According to r2SCAN, rock-salt SnAs (Fm3̄m) has a density of states within about 0.2 eV of the Fermi level of 0.301 states/eV per atom and a mean Fermi velocity of 15.36 10⁵ m/s. At the SevenNet-l3i5 (machine-learned potential) level, orthorhombic Fe₂Mo₂NbSc (Imm2) (+0.5% uniaxial strain parallel to [010]) shows a volume of 15.6 Å³ per atom. According to PBE, tetragonal NbWSi₄ (P4/mmm) has an energy of formation of -0.41 eV per atom. According to HSE06@PBE, SnHf2SiO8 (Pm) has a theoretical smallest direct gap of 4.694 eV. According to PBE, orthorhombic Ni₃Ru₃P₄ (Pmm2) (+1.6% [001] uniaxial strain, lateral dimensions fixed) has a net moment of 0.01 μB per atom. At the r2SCAN level, tetragonal AlCuNiRu (P4mm) (+2% [001] uniaxial strain, lateral dimensions fixed) shows a theoretical band gap of 0.00 eV. According to PBE+D3(BJ), trigonal GaB₅N₄P₂ (P3m1) has a volume of 11.0 Å³ per atom. At the PBE level, tetragonal Zr₃HfS₈ (P4̄2m) (under an applied pressure of 1.5 GPa) shows a volume of 20.3 Å³ per atom. At the PBE+D3(BJ) level, trigonal In₄TeSe₂S (P3m1) shows a volume of 29.9 Å³ per atom. According to PBEsol, monoclinic SnGe₃S₄ (Pm) (+1% uniaxial strain parallel to [100]) has a longest distance from Ge to its first shell of neighbours of 3.024 Å and a mean transverse strain of -0.235 %. At the GFN1-xTB (tight binding) level, α-Si₃N₄ (P31c) (+1.5% [112̄0]/[0001] shear strain) shows a theoretical smallest direct gap of 5.176 eV. Experiment gives unstrained Si3N4 (P31c) an optical gap of 5.6 eV (powder, diffuse reflectance edge). At the PBE+D3(BJ) level, tetragonal SnCuSrO₄ (I4mm) shows an energy of formation of -1.47 eV per atom.